alpha-magnesium diphosphate
functional: DFT (r2SCAN)
atomic volume: 11 A^3/atom
experiment: volume = 10.84 Å³/atom (diffraction)